## Al$_4$Ru$_5$ (I4/mmm)
DFT-PBEsol results
volume: 14 Å³ per atom

## HfSi2O6 (C222), at 5 GPa
DFT-r2SCAN results
volume: 16 Å³ per atom

## MoW$_3$Te$_8$ (Imm2), +2% biaxial strain in the (010) plane
r2SCAN+rVV10 results
volume: 27 Å³ per atom

## MgLaAgPb$_2$ (I$\bar{4}$m2)
DFT-r2SCAN results
volume: 27 Å³ per atom

## NbIrGa$_5$ (P4/mmm), at 5 GPa
DFT-PBEsol results
volume: 16 Å³ per atom

## epsilon-W$_2$C
rSCAN results
volume: 12 Å³ per atom

## alpha-SnO (P4/nmm), +2.4% uniaxial strain along [110]
r2SCAN+D3(BJ) results
volume: 17 Å³ per atom
experiment: unstrained SnO (P4/nmm): volume = 17.48 Å³/atom (diffraction)

## SnBr$_3$ (R$\bar{3}$)
HSE06+D3 results
volume: 44 Å³ per atom

## SnAu$_2$SbBi$_2$ (Cm)
DFT-HSE06 results
remark: doubtful: it relaxed to a cell whose proportions differ from the given one's by over 8%
volume: 28 Å³ per atom

## Na$_2$Sc$_2$As$_2$O (I4/mmm), +2.4% uniaxial strain along [001]
DFT-PBEsol results
volume: 20 Å³ per atom

## GaAlAs2 (Pmc21)
DFT-r2SCAN results
volume: 23 Å³ per atom

## AcCuF$_6$ (R$\bar{3}$m)
DFT-PBEsol results
remark: not the ground state
volume: 13 Å³ per atom

## MgNi$_8$ (I4/mmm)
DFT-PBEsol results
volume: 11 Å³ per atom

## MgMn$_2$SSe$_2$ (Imm2)
DFT-r2SCAN results
remark: not the ground state
volume: 25 Å³ per atom

## Pb4ZnSe3Te2 (R-3m)
DFT-r2SCAN results
volume: 29 Å³ per atom

## C$_6$H$_8$O$_4$ (P1), at 3 GPa
rVV10 results
volume: 8 Å³ per atom
experiment: C6H8O4 (P1) at ambient pressure: volume = 9.21 Å³/atom (293 K, diffraction)

## Sc$_2$BC$_2$ (I4/mmm), +0.75% biaxial strain in the (001) plane
DFT-PBEsol results
volume: 12 Å³ per atom

## InSbSe2 (R-3m)
DFT (LDA) results
volume: 25 Å³ per atom

## Mg$_2$HgO$_3$ (P2/m)
DFT (LDA) results
volume: 11 Å³ per atom

## TiZnGa (P63/mmc)
DFT-HSE06 results
volume: 15 Å³ per atom

## pyrochlore Y$_2$Mo$_2$O$_7$, +0.8% uniaxial strain along [001]
DFT-PBEsol results
volume: 12 Å³ per atom
experiment: unstrained Y2Mo2O7 (Fd-3m): volume = 12.17 Å³/atom (diffraction)

## Be$_2$Zn$_5$S$_7$ (R3m)
PET-OMAD-S (machine-learned potential) results
volume: 18 Å³ per atom

## RbCuMnTe$_2$ (I$\bar{4}$m2), -2.4% uniaxial strain along [001]
DFT-r2SCAN results
volume: 29 Å³ per atom

## Ca4Mg4Si3Ge (I4mm), +1.5% biaxial strain in the (001) plane
DFT-PBEsol results
volume: 23 Å³ per atom

## C$_{16}$H$_6$Cl$_2$N$_4$ (P2$_1$/c)
HSE06+D3(BJ) results
volume: 11 Å³ per atom
experiment: volume = 11.69 Å³/atom (296 K, diffraction)

## InGaAlN$_3$ (Pmm2), Pmm2 order with 20% unlike pairs
DFT-PBEsol results
volume: 12 Å³ per atom

## LiIn$_7$ (Fm$\bar{3}$m)
DFT-PBEsol results
volume: 24 Å³ per atom

## TiRu$_2$Ni (P4/mmm)
MACE-MPA-0 (machine-learned potential) results
volume: 13 Å³ per atom

## SrIrNi (Imma), +1.6% uniaxial strain along [100]
DFT-PBEsol results
volume: 17 Å³ per atom

## Pb$_2$CaNP (P4/mmm)
DFT-PBEsol results
volume: 22 Å³ per atom

## NbO2 (I41/amd)
DFT-HSE06 results
volume: 12 Å³ per atom
experiment: NbO2 (I41/a): volume = 11.59 Å³/atom (diffraction)

## In3As2Sb (Immm), +2% biaxial strain in the (001) plane
HISS results
volume: 25 Å³ per atom